Computed values

Hf<sub>3</sub>Ti<sub>3</sub>Ru<sub>8</sub>Sn<sub>2</sub>(210) surface (Pm-3m) was studied in r2SCAN+rVV10, where its surface energy equals 2.93 J/m2.
Within r2SCAN+U, FeIr(BO<sub>3</sub>)<sub>2</sub>(10-14) surface (R-3) (on: cation) is found to have an adsorption energy of H2O on a metal or metalloid ion of -1.91 eV, an adsorption energy of NH3 on a metal or metalloid ion of -2.62 eV and an adsorption energy of H2O on a metal or metalloid ion less that of NH3 of 0.71 eV.
Within r2SCAN+U, Sr<sub>3</sub>MoO<sub>6</sub> (R-3) is found to have an energy of formation of -2.82 eV/atom.
Cs<sub>8</sub>La<sub>10</sub>N<sub>2</sub>S<sub>17</sub> (Cm) was studied in DFT-r2SCAN, where its density equals 4.39 g/cm³ and its cohesive energy equals 4.91 eV/atom.
TaNi<sub>4</sub>Be (R3m) was studied in DFT-r2SCAN, where its volume equals 11.0 Å³/atom.
Within DFT-r2SCAN, delafossite AgAlO<sub>2</sub> (R-3m) is found to have a volume of 11.0 Å³/atom. Experimentally, AgAlO2 (P63/mmc) has a volume of 11.09 Å³/atom (diffraction).
Al<sub>3</sub>TaW<sub>3</sub>N<sub>8</sub>(0001) surface (P6<sub>3</sub>/mmc) was studied in DFT-r2SCAN, where its surface energy equals 2.51 J/m2.
Within DFT-r2SCAN, BaAg<sub>2</sub>O<sub>4</sub> (I4<sub>1</sub>/a) is found to have a net moment of 0.00 μB/atom.
CdZnGa<sub>3</sub>As<sub>3</sub>Se<sub>2</sub> (Cm) was studied in r2SCAN+rVV10, where its net moment equals 0.00 μB/atom.
ScIr<sub>2</sub>Si<sub>2</sub> (I4/mmm) was studied in DFT-r2SCAN, where its shear modulus equals 102 GPa and its Young's modulus equals 261 GPa.
Hf<sub>5</sub>Ru<sub>3</sub> (P4/mmm) was studied in DFT-r2SCAN, where its energy of the cheapest swap of two unlike atoms equals 1.68 eV.
MoCrAl3Si (Pc) was studied in DFT-r2SCAN, where its largest atomic moment equals 2.73 μB, its magnetisation equals 0.00 T, its size of the spin polarisation at Fermi level equals 0.00 % and its lead of parallel spins over the best other order equals -113 meV per magnetic atom.
Within r2SCAN+rVV10, Ba<sub>5</sub>O<sub>4</sub>F<sub>2</sub> (P-3m1) is found to have an energy of formation of -3.18 eV/atom.
Ba2Sr2Ca2H7Cl4F (Pmm2) was studied in DFT-r2SCAN, where its energy above competing phases equals 38 meV/atom.
Pd<sub>2</sub>Cu (I4/mmm) was studied in DFT-r2SCAN, where its bulk modulus equals 178 GPa.
LiTaWO<sub>6</sub> (R3) was studied in DFT-r2SCAN, where its hole self-trapping energy equals 0.69 eV and its depth of the self-trapped hole's level equals 1.90 eV.